Calculated properties

Y3Al3In2N8 (P2/m) was studied in DFT (PBEsol), where its ρ_calc equals 5.936 g/cm³, its average nearest-neighbour interatomic distance equals 2.109 angstrom, its unit-cell parameter a equals 5.598 angstrom, its unit cell dimension b equals 3.230 angstrom, its lattice parameter c equals 10.77 angstrom and its cell angle beta (conventional cell) equals 98.14 degrees.
La4Ir4ZnPd3 (P2/m) was studied in r2SCAN meta-GGA, where its ρ_calc equals 12.27 g/cm³, its average nearest-neighbour interatomic distance equals 2.798 angstrom, its unit-cell parameter a equals 5.337 angstrom, its unit cell dimension b equals 5.593 angstrom, its lattice parameter c equals 7.761 angstrom and its cell angle beta (conventional cell) equals 93.03 degrees.
CoCuAu2In2 (C2/m) was studied in r2SCAN meta-GGA, where its ρ_calc equals 11.04 g/cm³, its average nearest-neighbour interatomic distance equals 2.585 angstrom, its average distance from Cu to its 10 nearest neighbors equals 2.674 angstrom and its average distance from Co to its 10 nearest neighbors equals 2.674 angstrom.
Cs3RbCd2Sn2Te8 (P222) was studied in HSE06 hybrid DFT, where its ρ_calc equals 5.079 g/cm³, its average nearest-neighbour interatomic distance equals 3.040 angstrom, its unit-cell parameter a equals 7.573 angstrom, its unit cell dimension b equals 9.199 angstrom, its lattice parameter c equals 9.232 angstrom and its average distance from Rb to its 10 nearest neighbors equals 3.891 angstrom.
Within r2SCAN meta-GGA, MgAl2SnO6 (R3) is found to have a ρ_calc of 5.016 g/cm³, an average nearest-neighbour interatomic distance of 1.902 angstrom, a unit-cell parameter a of 5.010 angstrom, a lattice parameter c of 13.39 angstrom and an average distance from Al to its 6 nearest neighbors of 1.938 angstrom.
Pd4NiPt4 (I4/mmm) was studied in DFT (PBEsol), where its ρ_calc equals 16.25 g/cm³, its average nearest-neighbour interatomic distance equals 2.687 angstrom, its unit-cell parameter a equals 8.184 angstrom, its lattice parameter c equals 3.858 angstrom, its average distance from Ni to its 12 nearest neighbors equals 2.700 angstrom and its average distance from Pt to its 12 nearest neighbors equals 2.723 angstrom.
MoIr5RhGa (Pmmm) was studied in r2SCAN meta-GGA, where its ρ_calc equals 17.95 g/cm³, its average nearest-neighbour interatomic distance equals 2.698 angstrom, its unit-cell parameter a equals 3.834 angstrom, its unit cell dimension b equals 5.443 angstrom, its lattice parameter c equals 5.451 angstrom and its average distance from Rh to its 12 nearest neighbors equals 2.717 angstrom.
Within r2SCAN meta-GGA, Ca6SeS5 (C2/m) is found to have a ρ_calc of 2.801 g/cm³, an average nearest-neighbour interatomic distance of 2.844 angstrom, a unit-cell parameter a of 7.037 angstrom, a unit cell dimension b of 12.19 angstrom, a lattice parameter c of 7.035 angstrom and a cell angle beta (conventional cell) of 109.5 degrees.
Sn3GeO4 (P1) was studied in r2SCAN+rVV10, where its ρ_calc equals 5.662 g/cm³, its average nearest-neighbour interatomic distance equals 2.009 angstrom, its unit-cell parameter a equals 4.975 angstrom, its unit cell dimension b equals 5.259 angstrom, its lattice parameter c equals 5.526 angstrom and its average distance from Ge to its 3 nearest neighbors equals 1.910 angstrom.
Within r2SCAN+D3(BJ), V2SeS3H2 (Pm) is found to have a ρ_calc of 4.280 g/cm³, an average nearest-neighbour interatomic distance of 2.106 angstrom, a unit-cell parameter a of 5.456 angstrom, a unit cell dimension b of 3.152 angstrom, a lattice parameter c of 6.550 angstrom and a cell angle beta (conventional cell) of 106.0 degrees.
Within r2SCAN+D3(BJ), Ta3NbSe8 (Imm2) is found to have a ρ_calc of 7.871 g/cm³, an average nearest-neighbour interatomic distance of 2.588 angstrom, a unit-cell parameter a of 3.449 angstrom, a unit cell dimension b of 25.90 angstrom, a lattice parameter c of 5.987 angstrom and an average distance from Ta to its 6 nearest neighbors of 2.593 angstrom.
Within DFT (PBEsol), Fe6AlGaB (P-6) is found to have a ρ_calc of 7.447 g/cm³, an average nearest-neighbour interatomic distance of 2.245 angstrom, a unit-cell parameter a of 6.352 angstrom, a lattice parameter c of 2.825 angstrom, an average distance from Al to its 9 nearest neighbors of 2.467 angstrom and an average distance from Ga to its 9 nearest neighbors of 2.466 angstrom.
Within DFT (PBEsol), Al10As3P5Sb2 (Pm) is found to have a ρ_calc of 4.109 g/cm³, an average nearest-neighbour interatomic distance of 2.536 angstrom, a unit-cell parameter a of 6.329 angstrom, a unit cell dimension b of 3.644 angstrom, a lattice parameter c of 15.78 angstrom and a cell angle beta (conventional cell) of 97.53 degrees.
CoNiAuCuN (Pmmm) was studied in r2SCAN meta-GGA, where its ρ_calc equals 11.40 g/cm³, its average nearest-neighbour interatomic distance equals 2.064 angstrom, its average distance from Ni to its 2 nearest neighbors equals 1.913 angstrom and its average distance from Co to its 2 nearest neighbors equals 1.868 angstrom.
Hf3ZrIr4Sb4 (P-42m) was studied in r2SCAN meta-GGA, where its ρ_calc equals 12.15 g/cm³, its average nearest-neighbour interatomic distance equals 2.741 angstrom, its unit-cell parameter a equals 6.424 angstrom, its lattice parameter c equals 6.237 angstrom, its average distance from Hf to its 4 nearest neighbors equals 2.752 angstrom and its average distance from Zr to its 4 nearest neighbors equals 2.712 angstrom.
Within r2SCAN meta-GGA, MnNiV2O7 (C2) (remark: not the ground state) is found to have a ρ_calc of 4.123 g/cm³, an average nearest-neighbour interatomic distance of 1.774 angstrom, a unit-cell parameter a of 6.345 angstrom, a unit cell dimension b of 8.556 angstrom, a lattice parameter c of 4.975 angstrom and a cell angle beta (conventional cell) of 102.4 degrees.
Within r2SCAN meta-GGA, Ti4CuAg5 (Amm2) is found to have a ρ_calc of 7.928 g/cm³, an average nearest-neighbour interatomic distance of 2.777 angstrom, a unit-cell parameter a of 4.758 angstrom, a unit cell dimension b of 4.758 angstrom, a lattice parameter c of 14.70 angstrom and an average distance from Cu to its 14 nearest neighbors of 2.958 angstrom.
Ir4YBiO12 (C2/m) was studied in r2SCAN meta-GGA, where its ρ_calc equals 9.237 g/cm³, its average nearest-neighbour interatomic distance equals 2.016 angstrom, its unit-cell parameter a equals 10.85 angstrom, its unit cell dimension b equals 9.079 angstrom, its lattice parameter c equals 5.242 angstrom and its cell angle beta (conventional cell) equals 118.8 degrees.
Co3RuNi4Si4 (Pm) was studied in r2SCAN meta-GGA, where its ρ_calc equals 7.825 g/cm³, its average nearest-neighbour interatomic distance equals 2.294 angstrom, its unit-cell parameter a equals 5.117 angstrom, its unit cell dimension b equals 3.694 angstrom, its lattice parameter c equals 7.017 angstrom and its cell angle beta (conventional cell) equals 90.46 degrees.
K2B4BiPO12 (P-1) was studied in HSE06 hybrid DFT, where its ρ_calc equals 3.837 g/cm³, its average nearest-neighbour interatomic distance equals 1.557 angstrom, its unit-cell parameter a equals 4.684 angstrom, its unit cell dimension b equals 6.744 angstrom, its lattice parameter c equals 8.304 angstrom and its average distance from Bi to its 6 nearest neighbors equals 2.075 angstrom.
Within r2SCAN+D3(BJ), In4SeS3 (P1) is found to have a ρ_calc of 5.358 g/cm³, an average nearest-neighbour interatomic distance of 2.569 angstrom, a unit-cell parameter a of 6.045 angstrom, a unit cell dimension b of 6.055 angstrom, a lattice parameter c of 6.122 angstrom and an average distance from Se to its 3 nearest neighbors of 2.676 angstrom.
NiAlO4 (Pmmm) was studied in r2SCAN meta-GGA, where its ρ_calc equals 4.651 g/cm³, its average nearest-neighbour interatomic distance equals 1.848 angstrom, its unit-cell parameter a equals 2.858 angstrom, its unit cell dimension b equals 6.112 angstrom, its lattice parameter c equals 6.118 angstrom and its average distance from Ni to its 6 nearest neighbors equals 1.853 angstrom.
Hf2Ta3WSn2 (Pm) was studied in DFT (PBEsol), where its ρ_calc equals 14.21 g/cm³, its average nearest-neighbour interatomic distance equals 2.807 angstrom, its average distance from W to its 8 nearest neighbors equals 2.787 angstrom and its average distance from Ta to its 8 nearest neighbors equals 2.879 angstrom.
K4CdP2 (R-3m) was studied in r2SCAN meta-GGA, where its ρ_calc equals 2.175 g/cm³, its average nearest-neighbour interatomic distance equals 2.915 angstrom, its unit-cell parameter a equals 5.682 angstrom, its lattice parameter c equals 27.10 angstrom and its average distance from K to its 9 nearest neighbors equals 3.609 angstrom. Experimentally, it has a = 5.681 Å (single crystal, single-crystal X-ray diffraction).